| Compound | Space group | System | Method | Remark | Result | measured |
|---|---|---|---|---|---|---|
| ordered W₀.₇₅Mo₀.₂₅ | R3̄m, rhombohedral | - | PW91 | - | theoretical bandgap energy 0.0 eV | - |
| Ge2PBr | - | sheet, -2.4% uniaxial strain along a shortest lattice vector | HSE06@PBE | - | electron affinity (EA) 4.1 eV | - |
| InPS2Te2 | C2 | - | PBE+D3(BJ) | doubtful | unit cell dimension b 9.517 Å | - |
| InB₇N₈ | Cmm2, orthorhombic | at p = 8 GPa | GFN1-xTB (tight binding) | doubtful | hole effective mass (harmonic mean over directions) 0.804 m₀ | - |
| Zn3SSeTe | P3m1 | -1.5% biaxial strain in the (0001) plane | PBEsol | - | strain energy per atom 4.405 meV/atom; mean in-plane stress (negative in compression) -1.932 GPa | - |
| ordered In₀.₅Ga₀.₂₅Al₀.₂₅Sb | P4̄m2, tetragonal | +1% uniaxial deformation along [001] | PBEsol | - | cell volume per atom 32 Å³/atom | - |
| Na₂SiO₃ (sodium metasilicate) | Cmc2₁, orthorhombic | -1.2% isotropic strain within the (010) plane | PBEsol | - | electron effective mass m* 0.46 m₀ | - |
| layered hexagonal scandium mononitride | - | - | GW (G0W0@PBEsol) | - | theoretical bandgap energy 1.7 eV | ScN (Fm-3m): band gap = 0.9 eV |
| YNbO4 | P21 | -3% biaxial strain in the (001) plane | HSE06@PBE | - | theoretical smallest valence-to-conduction band gap at the same k-point 4.918 eV | unstrained YNbO4 (monoclinic fergusonite, C2/c): band gap = 4.56 eV (powder, 300 K, diffuse reflectance) |
| Mg₂Cd₃ZnTe₆ | C222, orthorhombic | - | PBE | - | hole effective mass (harmonic mean over directions) 0.250 m₀ | - |
| Hf3N4 | Fd-3m | - | PBE | - | K0 221 GPa | Hf3N4 (cubic Th3P4 type, I-43d): bulk modulus = 250 GPa (approximate, preliminary, pressure derivative fixed at 4) |
| ordered In₀.₅Ga₀.₅AlO₃ | P3̄m1, trigonal | - | r2SCAN | - | hole effective mass (harmonic mean over directions) 1.477 m₀ | - |